Hg2 Se3 Zn1 in No. 156, neutral mercury monovacancy (V(Hg)) (site 1 of 2), supercell size: 24 atoms by DFT-HSE06 (remark: doubtful: the moment doesn't fit the electron count, so bands are partly filled on this k-mesh) => theoretical largest energy gap near the Fermi level 0.673 eV, theoretical energy gap between occupied and unoccupied states 0.000 eV, net magnetic moment of the simulation cell (spin only) 0.750 μB, largest local magnetic moment (spin contribution) 0.169 μB
SiO2 in Cc, Sb substituting for Si (site 2 of 2), 1 in 12 by HISS => theoretical largest energy gap near the Fermi level 3.082 eV, theoretical energy gap between occupied and unoccupied states 2.783 eV, net magnetic moment of the simulation cell (spin only) 1 μB, largest local magnetic moment (spin contribution) 0.194 μB; vs lab value: undoped SiO2 (phase not stated): band gap 8.95 eV
Ba2 O5 W1 in No. 62, rubidium dopant on a barium site (Rb(Ba)) (site 1 of 2), 1 out of 8 by DFT-HSE06 => theoretical largest energy gap near the Fermi level 3.237 eV, theoretical energy gap between occupied and unoccupied states 0.464 eV, net magnetic moment of the simulation cell (spin only) 1 μB, largest local magnetic moment (spin contribution) 0.283 μB; vs lab value: undoped Ba2 O5 W1 (Pnma): band gap 3.9 eV (powder, UV-vis diffuse reflectance)
Al1 Ge1 O5 Y1 in No. 55, gallium dopant on an aluminum site (Ga(Al)), 1 out of 4 by r2SCAN+rVV10 => theoretical largest energy gap near the Fermi level 4.639 eV, theoretical energy gap between occupied and unoccupied states 4.639 eV
Cd4 S1 Se7 Zn4 in No. 6 by DFT-HSE06 => theoretical largest energy gap near the Fermi level 1.845 eV, theoretical energy gap between occupied and unoccupied states 1.845 eV
Bi2 Se3 in No. 2, neutral selenium monovacancy (V(Se)) (4-fold site), supercell size: 30 atoms by DFT (LDA) => theoretical largest energy gap near the Fermi level 0.511 eV, theoretical energy gap between occupied and unoccupied states 0.511 eV; vs lab value: undoped Bi2 Se3 (tetradymite type, R-3m): band gap 0.28 eV
Cd2 S6 Te1 Zn5 in No. 160 by DFT-HSE06 => theoretical largest energy gap near the Fermi level 1.034 eV, theoretical energy gap between occupied and unoccupied states 1.034 eV
Cd4 Ge1 O16 Sn5 in No. 2, neutral interstitial germanium (Ge(i)), supercell size: 26 atoms by RS-DDH => theoretical largest energy gap near the Fermi level 2.156 eV, theoretical energy gap between occupied and unoccupied states 2.156 eV
Cd2Zn5S5Te2 in R3m, Cl substituting for S (site 1 of 5), 1 in 15 by DFT-HSE06 => theoretical largest energy gap near the Fermi level 0.934 eV, theoretical energy gap between occupied and unoccupied states 0.000 eV
wolframite-type GaTaO4, silver dopant on a gallium site (Ag(Ga)), 1 out of 4 by DFT-HSE06 => theoretical largest energy gap near the Fermi level 2.424 eV, theoretical energy gap between occupied and unoccupied states 1.652 eV, net magnetic moment of the simulation cell (spin only) 2 μB, largest local magnetic moment (spin contribution) 0.894 μB; vs lab value: undoped GaTaO4 (P2/c): band gap 4.61 eV (powder, diffuse reflectance)
Cu1 Hf2 In1 O6 in No. 146, neutral hafnium monovacancy (V(Hf)) (site 1 of 2), supercell size: 40 atoms by HSE06+D3(BJ) (remark: doubtful) => theoretical largest energy gap near the Fermi level 1.826 eV
Cd3Hg3SeTe5 in Cm, S substituting for Te (site 4 of 5), 20% S by r2SCANh => theoretical largest energy gap near the Fermi level 0.525 eV, theoretical energy gap between occupied and unoccupied states 0.525 eV